{"compound": "hexagonal ScCd3(0001) surface", "space_group": "P6_3/mmc, hexagonal", "system": "12.0 Å film", "method": "DFT-PBEsol", "WF [eV]": 3.96}
{"compound": "β-diniobium nitride", "system": "Bi dopant on a Nb site (BiNb), 1 in 18", "method": "DFT-PBEsol", "length of lattice vector a [Å]": 5.321, "c-axis lattice parameter [Å]": 4.959, "average distance from the dopant site to its 3 nearest neighbors [Å]": 2.449, "relative change in volume per atom [%]": 2.342}
{"compound": "MnP-type nickel monosilicide(001) surface", "system": "11.2 Å film", "method": "DFT (r2SCAN)", "WF [eV]": 4.53, "lab value": "NiSi (Pnma): work function = 4.84 eV (approximate value)"}
{"compound": "ZnTe", "space_group": "F-43m", "system": "(110) surface, 4.4 Å film", "method": "hybrid DFT (HSE06)", "theoretical band gap Eg [eV]": 3.18, "lab value": "bulk ZnTe (zincblende, F-43m): band gap = 2.3 eV"}
{"compound": "monoclinic Co2InSb", "space_group": "C2/m, monoclinic", "method": "DFT-PBEsol", "minimum atomic pair distance r_min [Å]": 2.483}
{"compound": "rhombohedral Mg2CdZnO4", "space_group": "R3m, rhombohedral", "method": "LDA+U", "theoretical band gap Eg [eV]": 1.43}
{"compound": "NbSe2", "space_group": "P63/mmc", "system": "sheet, 3 layers", "method": "DFT-PBE", "DOS within ~0.2 eV of EF [states/eV per atom]": 0.857}
{"compound": "trigonal TiNbAlC", "space_group": "P-3m1, trigonal", "system": "W dopant on a Ti site (WTi), 1 in 8", "method": "PET-OMat-S (machine-learned potential)", "substitution energy E_sub [eV]": 0.73}
{"compound": "monoclinic AsP2N5", "space_group": "Cm, monoclinic", "method": "AM05", "theoretical band gap Eg [eV]": 2.41}
{"compound": "cubic cuprous oxide (Cu2O)", "space_group": "Pn-3m, cubic", "system": "(111) surface, 12.2 Å film", "method": "PBE+D3", "VBM depth below vacuum [eV]": 4.74, "lab value": "ionisation energy = 5.62 eV (cuprite, simple cubic, (111) face, 300 K, photoemission with 6 eV laser light)"}
{"compound": "monoclinic Fe5CoNi4(110) surface", "space_group": "P2/m, monoclinic", "system": "6.4 Å film", "method": "MACE-MPA-0 (machine-learned potential)", "γ_surf [J/m^2]": 2.51}
{"compound": "tetragonal CsK2RbI2Br2", "space_group": "I-4m2, tetragonal", "method": "vdW-DF", "volume [A^3/atom]": 46.5}
{"compound": "HAlO2", "system": "neutral vacancy on the O sublattice (VO) (3-fold site) in a sheet, 32-atom cell", "method": "hybrid DFT (HSE06)", "theoretical widest DOS gap near the Fermi level EF [eV]": 5.909, "theoretical E_LUMO − E_HOMO [eV]": 5.909}
{"compound": "BaCr2As2", "space_group": "I4/mmm", "method": "DFT-PBEsol", "remark": "not the ground state", "volume [A^3/atom]": 20.9}
{"compound": "hexagonal silica (SiO2)", "space_group": "P6_322, hexagonal", "system": "Ag dopant on a Si site (AgSi), 1 in 12", "method": "DFT (LDA)", "remark": "doubtful: the cell's symmetry or starting geometry may have kept it from a lower structure", "largest local magnetic moment (spin contribution) [Bohr magnetons]": 0.760}
{"compound": "AuZnGa", "space_group": "P-62m", "system": "(10-10) surface, 12.5 Å film", "method": "DFT (r2SCAN)", "DOS within ~0.2 eV of EF [states/eV per atom]": 0.346}
{"compound": "orthorhombic InGaAlP3(010) surface", "space_group": "Imm2, orthorhombic", "system": "6.0 Å film", "method": "DFT-PBE", "theoretical band gap Eg [eV]": 0.49}
{"compound": "CoB", "space_group": "Pnma", "system": "(001) surface, 3.9 Å film", "method": "DFT-PBEsol", "γ_surf [J/m^2]": 3.50}
{"compound": "Sr2HfRuO6", "space_group": "I4/m", "method": "DFT-PBEsol", "heat of formation [eV per atom]": -2.68}
{"compound": "rhombohedral ScRuFe2O6", "space_group": "R3, rhombohedral", "system": "neutral vacancy on the O sublattice (VO) (site 2 of 2), 40-atom cell", "method": "DFT-PBE", "remark": "doubtful: the average over energy may be far from the value at the Fermi level itself, and can even change the other way", "DOS within ~0.4 eV of EF [states/eV per atom]": 0.523, "DOS spin polarization near EF [%]": -22.40}
{"compound": "Tl2CdGeTe4", "space_group": "I-42m", "system": "(100) surface, 12.5 Å film", "method": "DFT-PBE", "theoretical direct band gap [eV]": 0.828}
{"compound": "YTaBr3Cl5", "space_group": "P1", "method": "SevenNet-l3i5+D3(BJ) (machine-learned potential)", "volume [A^3/atom]": 30.4}
{"compound": "15R-zinc sulfide", "space_group": "R3m, rhombohedral", "method": "PW91", "theoretical widest DOS gap near the Fermi level EF [eV]": 2.218, "theoretical E_LUMO − E_HOMO [eV]": 2.218, "lab value": "ZnS (phase not stated): band gap = 3.54 eV (298 K)"}
{"compound": "monoclinic Ni5Cu", "space_group": "Cm, monoclinic", "method": "DFT-PBEsol", "DOS within ~0.4 eV of EF [states/eV per atom]": 1.510, "DOS spin polarization near EF [%]": -64.96, "largest local magnetic moment (spin contribution) [Bohr magnetons]": 0.638}